DFT results

- triclinic Ge6 S1 Te5 (P1, #1), neutral vacant germanium site (site 6 of 6), 24-atom simulation cell: HSE06 hybrid DFT calculated max. energy gap near EF 0.694 eV, calculated highest occupied to lowest unoccupied eigenvalue gap 0.000 eV
- trigonal Co1 Cu1 Pd1 Sn1 (P3m1, #156), nickel incorporated on the cobalt sublattice, 1/9 substitution: r2SCAN meta-GGA ΔE_sub -0.96 eV
- W3MoS8 (Pm): r²SCAN+D3(BJ) calculated band gap 1.09 eV [experiment: Mo0.25W0.75S2 (alloy, P63/mmc): band gap 2.27 eV (1 layer, 300 K, scanning tunnelling spectroscopy)]
- monoclinic Cd1 Pb5 S6(010) slab (C2/m, #12), 12.3 Å slab: BEEF-vdW (remark: doubtful: it includes the strain energy of another functional's geometry) γ_surf 0.35 J/m2
- tetragonal Ag2 Al3 Fe2 Ga1 Rh8 (I4/mmm, #139): HSE06 hybrid DFT DOS within ~0.4 eV of EF 0.253 states/eV per atom, spin polarisation near the Fermi level -29.40 %, largest single-site spin moment (m_max) 3.692 μ_B
- CdSn4Te5 (I4/mmm), (110) surface, 9.4 Å film: r2SCAN meta-GGA nearest-neighbor distance averaged over all atoms 3.013 Å, film thickness t from the outermost nuclear positions 6.332 Å, shortest nearest-neighbor distance 2.907 Å
- tetragonal K1 Na1 Nb1 O5 Sm1 (P4/nmm, #129), neutral vacant potassium site, 36-atom simulation cell: GGA-PBEsol M_tot per cell 19 μ_B, largest single-site spin moment (m_max) 4.886 μ_B
- cubic ZrV₂O₇ (zirconium pyrovanadate) (Pa3̄, #205), arsenic incorporated on the oxygen sublattice (next to 1 V), 1/28 substitution: GGA-PBEsol ΔE_sub 5.80 eV
- In1 Ru1 Sc1, (101̄0) slab, ~11 Å thick, indexed on the ordered crystal's axes, outermost In replaced by Si: optB88-vdW DOS within ~0.2 eV of EF 0.698 states/eV per atom
- orthorhombic Br1 I2 Li3(100) slab (Imm2, #44), 10.9 Å slab: HSE06 hybrid DFT calculated direct gap Eg,dir 5.475 eV
- In2 Sb4 Se4 Te5, germanium incorporated on the antimony sublattice (site 2 of 4) in a sheet, 1/8 substitution: r2SCAN meta-GGA (remark: doubtful: the cells may differ in a second way, such as a distortion that only some of them made, so their differences needn't come from the stated change) E_vac − EF 5.21 eV
- orthorhombic B1 Ga2 N3(100) slab (Imm2, #44), 4.4 Å slab: HSE12s calculated band gap 2.38 eV
- V3S2 (I4/mmm), sheet, 2 layers: r²SCAN+D3(BJ) cleaving energy 0.81 J/m2
- monoclinic Hg2 S4 Se1 Zn3(010) slab (Cm, #8), 3.9 Å slab: HSE06 hybrid DFT γ_surf 0.23 J/m2
- tetragonal Ag1 Au1 Zr4 (P4/mmm, #123): MS-B86bl (remark: doubtful: it includes the strain energy of another functional's geometry) formation energy per atom -0.32 eV atom⁻¹
- cubic Au1 C1 Ti3 (Pm3̄m, #221), silicon incorporated on the carbon sublattice, 1/8 substitution: MS-B86bl (remark: doubtful: it includes the strain energy of another functional's geometry) ΔE_sub 4.85 eV
- tetragonal Cd1 Cu2 Sn1 Te4 (I4̄2m, #121), arsenic incorporated on the cadmium sublattice, 1/4 substitution: r2SCAN meta-GGA ΔE_sub 2.28 eV
- tetragonal Fr1 In1 O2(110) slab (I4̄2d, #122), 20.2 Å slab: r²SCAN+rVV10 IP 4.70 eV
- monoclinic S3 Te5 W4 (Cm, #8): r2SCAN meta-GGA (remark: doubtful: it includes the strain energy of another functional's geometry) mixing energy relative to WS₂ and WTe₂ in the P63/mmc structure 33.22 meV atom⁻¹
- palmierite-type strontium orthovanadate: r2SCAN meta-GGA lattice parameter along the a axis 5.618 Å, cell parameter along the c axis 20.16 Å [experiment: a = 5.622, c = 20.115 Å (trigonal R-3m, 300 K, powder XRD)]
- tetragonal Ag1 Pd12 Y3 (P4/mmm, #123), neutral vacant yttrium site (site 2 of 2), 32-atom supercell, referenced to the pure elements: MS-B86bl (remark: doubtful: it includes the strain energy of another functional's geometry) energy of formation 5.31 eV
- triclinic Se10 Sn3 Ta2 (P1̄, #2), neutral vacant tantalum site, 30-atom supercell, referenced to the pure elements: PET-MAD-S 1.6 (machine-learned potential) (remark: doubtful: it includes the strain energy of another functional's geometry) energy of formation 3.51 eV
- tetragonal Ag2 Si2 Sr1 (I4/mmm, #139), neutral silver-on-silicon antisite, 25-atom supercell, referenced to the pure elements: GGA-PBEsol energy of formation 0.85 eV
- CdI2-type hafnium(IV) selenide, platinum incorporated on the hafnium sublattice, 1/9 substitution: HSE06 hybrid DFT calculated max. energy gap near EF 1.215 eV, calculated highest occupied to lowest unoccupied eigenvalue gap 1.215 eV [experiment: HfSe2 (P-3m1): band gap 1.13 eV (n-type)]
- cubic Ba1 F6 Rb1 Rh1 (F4̄3m, #216): DD-r²SCANH calculated max. energy gap near EF 7.762 eV, calculated highest occupied to lowest unoccupied eigenvalue gap 7.762 eV
- triclinic Pb1 S2 Sn1 (P1̄, #2), antimony incorporated on the tin sublattice, 1/8 substitution: MACE-MPA-0 (machine-learned potential) ΔE_sub 0.67 eV
- Ni1 O8 Pt3, neutral nickel-on-platinum antisite in a sheet, 36-atom simulation cell: HISS E_vac − E_CBM 6.70 eV
- monoclinic S1 Sb4 Se1 Te4 (Cm, #8), ultrathin sheet, 2-layer stack: r²SCAN+D3(BJ) cleaving energy 0.38 J/m2
- tetragonal Ba2 O4 Sc1 (I4/mmm, #139): MACE-MPA-0 (machine-learned potential) average volume per atom 17.0 Å³/atom
- hexagonal Ba1 Cd1 O1 Po1(112̄0) slab (P6₃mc, #186), 6.7 Å slab: GGA-PBEsol IP 4.58 eV
- orthorhombic Al2 Mo1(001) slab (Cmcm, #63), 5.5 Å slab: DFT-LDA (remark: doubtful: it includes the strain energy of another functional's geometry) γ_surf 2.52 J/m2
- Mo2S3Se (R3m), I substituting for Se (site 1 of 2), 1 in 6: DFT-LDA (remark: doubtful) M_tot per cell 0.000 μ_B, largest single-site spin moment (m_max) 0.000 μ_B